First-principles data

Formula, Symmetry, System, Functional, Remark, Result, experiment
CdNa2O4Pb, "P2/m, No. 10", "neutral V_Na (site 2 of 2), 32-atom supercell", EV93, -, net spin magnetization integrated over the cell 1 μB; highest spin moment of any atom 0.105 μB, -
O4OsRb2, "I-42m, No. 121", "(101) surface plane, thickness t = 10.2 Å", r2SCAN meta-GGA, -, conduction band minimum below the vacuum level 2.98 eV, -
Mo3Se4Te4W, -, "neutral V_Te (site 2 of 4) in a sheet, 72-atom supercell", HSE06 hybrid DFT, doubtful, conduction band minimum below the vacuum level 4.36 eV, -
I4In2RbTl, "P2/m, No. 10", -, r2SCAN meta-GGA, -, compression modulus 15 GPa, -
AuBa2F2Te2, "P-4m2, No. 115", "neutral V_Ba, 28-atom supercell", DFT-LDA, -, density of electronic states g(E) within roughly 0.4 eV on either side of the Fermi level 0.518 states/eV per atom, -
CCr2Si2Y2, "C2/m, No. 12", "Ge_Si, 1-in-8 replacement", r²SCAN+rVV10, doubtful: it includes the strain energy of another functional's geometry, ΔE_sub 0.06 eV, -
CoFe3Ni12, "Amm2, No. 38", -, HISS, "doubtful: the run may have ended in a false, metastable or unconverged electronic or spin state", net spin moment 1.32 μB per atom, -
AuCs2O4Pd, "Amm2, No. 38", "neutral Pd_i, supercell size: 32 atoms, reference: pure elements", PET-OMAD-S (machine-learned potential), -, ΔE_f 0.52 eV, -
Mn5Si3-type Zr5Si3, P63/mcm, "Ta substituting for Zr (8-fold site), 1 in 20", DFT (PBEsol), -, density of electronic states g(E) within roughly 0.4 eV on either side of the Fermi level 0.521 states/eV per atom, -
VSn3SSe7, Pm, -, r²SCAN+D3(BJ), -, net spin moment 0.08 μB per atom, -
MoS8TiW2, "Pmm2, No. 25", "P_S (next to 2 Mo and 1 W), 1-in-32 replacement", HSE06+D3(BJ), -, density of electronic states g(E) within roughly 0.4 eV on either side of the Fermi level 0.196 states/eV per atom, -
MgI2, P3m1, "sheet, 1 layer", HSE06+D3, -, m_e* 0.38 mₑ, -
CdZn3O4, I-42m, "(100) surface, 11.7 Å film", HSEsol, -, calculated minimum direct energy gap 1.303 eV, "CdZn3O4 (alloy, P63mc): band gap = 2.46 eV (film, near-band-edge luminescence)"
AsITe, "C2/m, No. 12", "P_As, 1-in-12 replacement", HSE06+D3(BJ), -, ΔE_sub 0.44 eV, -
Co3Fe4Ni9, "P-4m2, No. 115", -, DFT (PBEsol), -, C13 184.7 GPa; C33 314.9 GPa; C44 162.7 GPa; highest spin moment of any atom 2.863 μB; Poisson's ratio from the Hill-averaged bulk and shear moduli 0.288, -
AlB2, P6/mmm, -, r2SCAN meta-GGA, -, length of lattice vector a 2.994 Å; unit-cell parameter c 3.267 Å; ρ_calc 3.181 g/cm³; mean NN distance 1.945 Å; shortest interatomic distance 1.729 Å, "a = 3.005, c = 3.253 Å, density = 3.17 g/cm³ (hexagonal, X-ray)"
Ga2InSe2Te, "P3m1, No. 156", "S_Te (site 2 of 2), 1-in-8 replacement", r²SCAN+D3(BJ), -, ΔE_sub -0.75 eV, -
CoFe2Ni3Pt2, "P4mm, No. 99", "neutral Ni_Fe (next to 4 Co, 4 Ni and 4 Pt), 32-atom supercell", r2SCAN meta-GGA, -, average outward relaxation of the first-neighbor shell around the defect -0.003 Å; maximum atomic displacement in the host lattice 0.017 Å, -
Cu4Mg5Pd, "P4/mmm, No. 123", -, HSE06 hybrid DFT, -, density of electronic states g(E) within roughly 0.2 eV on either side of the Fermi level 0.272 states/eV per atom, -
C6Ta5Zr, "Cmmm, No. 65", "(010) surface plane, thickness t = 6.7 Å", r2SCAN meta-GGA, -, mean NN distance 2.180 Å; distance between the top and bottom atomic planes of the slab 4.705 Å; shortest interatomic distance 2.098 Å, -
MgO8Si2Zn3, "C2, No. 5", "neutral V_O (site 1 of 4), supercell size: 28 atoms, reference: pure elements", r2SCAN meta-GGA, -, ΔE_f 5.84 eV, -
Fe3MnPdPt, "Pmm2, No. 25", -, HSE06 hybrid DFT, doubtful: it includes the strain energy of another functional's geometry, heat of formation -0.29 eV atom⁻¹, -
C2CuNiS4Sb4, "Cm, No. 8", -, HSE06 hybrid DFT, -, atomic volume 19.5 Å³ per atom, -
Ag2CuLa4Mg, "C2/m, No. 12", -, HSE06 hybrid DFT, -, density of electronic states g(E) within roughly 0.4 eV on either side of the Fermi level 0.828 states/eV per atom, -